* wurtzite AlP: PBEsol on HSE06 bands with spin–orbit coupling hole mobility at 300 K (in the basal plane) 117.6 cm²/(V s), hole mobility at 300 K (along c) 82.70 cm²/(V s), hole mobility at 300 K (in the strained plane, on average) 117.6 cm²/(V s), hole mobility at 300 K (normal to the strained plane) 82.70 cm²/(V s)
* InS in R-3m: PBEsol on HSE06 bands with spin–orbit coupling (remark: doubtful) hole mobility at 300 K (in the basal plane) 22.58 cm²/(V s), hole mobility at 300 K (along c) 177.0 cm²/(V s), hole mobility at 300 K (in the strained plane, on average) 22.58 cm²/(V s), hole mobility at 300 K (normal to the strained plane) 177.0 cm²/(V s)
* GaAlTeS in P3m1, No. 156: PBEsol on HSE06 bands with spin–orbit coupling hole mobility at 300 K (in the basal plane) 278.1 cm²/(V s), hole mobility at 300 K (along c) 0.397 cm²/(V s), hole mobility at 300 K (in the strained plane, on average) 278.1 cm²/(V s), hole mobility at 300 K (normal to the strained plane) 0.397 cm²/(V s)
* Si5C3 in I-42m, No. 121: PBEsol on HSE06 bands with spin–orbit coupling (remark: doubtful) hole mobility at 300 K (in the basal plane) 259.1 cm²/(V s), hole mobility at 300 K (along c) 181.2 cm²/(V s), hole mobility at 300 K (along the stress) 181.2 cm²/(V s), hole mobility at 300 K (across the stress, on average) 259.1 cm²/(V s)
* ordered Ge0.125Si0.875 in I-42m, No. 121: PBEsol on HSE06 bands with spin–orbit coupling (remark: doubtful) hole mobility at 300 K (in the basal plane) 756.9 cm²/(V s), hole mobility at 300 K (along c) 760.7 cm²/(V s), hole mobility at 300 K (in the strained plane, on average) 756.9 cm²/(V s), hole mobility at 300 K (normal to the strained plane) 760.7 cm²/(V s)
* Zr2N2S in P-3m1, No. 164: PBEsol on HSE06 bands with spin–orbit coupling hole mobility at 300 K (in the basal plane) 181.3 cm²/(V s), hole mobility at 300 K (along c) 222.4 cm²/(V s), hole mobility at 300 K (along the stress) 222.4 cm²/(V s), hole mobility at 300 K (across the stress, on average) 181.3 cm²/(V s)
* 2H-WS2 in P63/mmc, No. 194: PBEsol on HSE06 bands with spin–orbit coupling hole mobility at 300 K (in the basal plane) 1007 cm²/(V s), hole mobility at 300 K (along c) 609.1 cm²/(V s), hole mobility at 300 K (in the strained plane, on average) 1007 cm²/(V s), hole mobility at 300 K (normal to the strained plane) 609.1 cm²/(V s)
* CdZnSSe in R3m: PBEsol on HSE06 bands with spin–orbit coupling hole mobility at 300 K (in the basal plane) 82.92 cm²/(V s), hole mobility at 300 K (along c) 17.14 cm²/(V s), hole mobility at 300 K (along the stress) 17.14 cm²/(V s), hole mobility at 300 K (across the stress, on average) 82.92 cm²/(V s)
* Ga2AlNP2 in I-4m2: PBEsol on HSE06 bands with spin–orbit coupling hole mobility at 300 K (in the basal plane) 145.2 cm²/(V s), hole mobility at 300 K (along c) 97.67 cm²/(V s), hole mobility at 300 K (in the strained plane, on average) 145.2 cm²/(V s), hole mobility at 300 K (normal to the strained plane) 97.67 cm²/(V s)
* 4H-SiC: PBEsol on HSE06 bands with spin–orbit coupling hole mobility at 300 K (in the basal plane) 127.8 cm²/(V s), hole mobility at 300 K (along c) 123.5 cm²/(V s), hole mobility at 300 K (along the stress) 127.8 cm²/(V s), hole mobility at 300 K (across the stress, on average) 125.6 cm²/(V s) [experimental value: hole mobility = 120 cm²/(V s) (4H, in the basal plane, 298 K), hole mobility = 120 cm²/(V s) (4H, along c, 298 K), hole mobility = 120 cm²/(V s) (4-layer polytype, 300 K, handbook's upper value for pure samples)]
* Cd2SeTe in P-4m2: PBEsol on HSE06 bands with spin–orbit coupling hole mobility at 300 K (in the basal plane) 92.23 cm²/(V s), hole mobility at 300 K (along c) 57.96 cm²/(V s), hole mobility at 300 K (along the stress) 57.96 cm²/(V s), hole mobility at 300 K (across the stress, on average) 92.23 cm²/(V s)
* MgCdS2 in R3m: PBEsol on HSE06 bands with spin–orbit coupling (remark: doubtful) hole mobility at 300 K (in the basal plane) 26.36 cm²/(V s), hole mobility at 300 K (along c) 5.732 cm²/(V s), hole mobility at 300 K (in the strained plane, on average) 26.36 cm²/(V s), hole mobility at 300 K (normal to the strained plane) 5.732 cm²/(V s)
* ordered Sc0.25Al0.75N in P3m1, No. 156: PBEsol on HSE06 bands with spin–orbit coupling hole mobility at 300 K (in the basal plane) 45.76 cm²/(V s), hole mobility at 300 K (along c) 44.44 cm²/(V s), hole mobility at 300 K (in the strained plane, on average) 45.76 cm²/(V s), hole mobility at 300 K (normal to the strained plane) 44.44 cm²/(V s)
* wurtzite BP in P63mc, No. 186: PBEsol on HSE06 bands with spin–orbit coupling (remark: doubtful) hole mobility at 300 K (in the basal plane) 2147 cm²/(V s), hole mobility at 300 K (along c) 1714 cm²/(V s), hole mobility at 300 K (in the strained plane, on average) 1930 cm²/(V s), hole mobility at 300 K (normal to the strained plane) 2147 cm²/(V s) [experimental value: BP (F-43m): hole mobility = 500 cm²/(V s) (300 K, drift mobility, purest material), hole mobility = 500 cm²/(V s) (1e+18 carriers per cm³, 295 K); BP (zincblende, F-43m): hole mobility = 500 cm²/(V s) (300 K, heavy holes)]
* YSH in P-6m2: PBEsol on HSE06 bands with spin–orbit coupling hole mobility at 300 K (in the basal plane) 405.5 cm²/(V s), hole mobility at 300 K (along c) 131.9 cm²/(V s), hole mobility at 300 K (in the strained plane, on average) 268.8 cm²/(V s), hole mobility at 300 K (normal to the strained plane) 405.5 cm²/(V s)
* Zn2OS in I-42d, No. 122: PBEsol on HSE06 bands with spin–orbit coupling hole mobility at 300 K (in the basal plane) 8.378 cm²/(V s), hole mobility at 300 K (along c) 34.75 cm²/(V s), hole mobility at 300 K (in the strained plane, on average) 21.56 cm²/(V s), hole mobility at 300 K (normal to the strained plane) 8.378 cm²/(V s)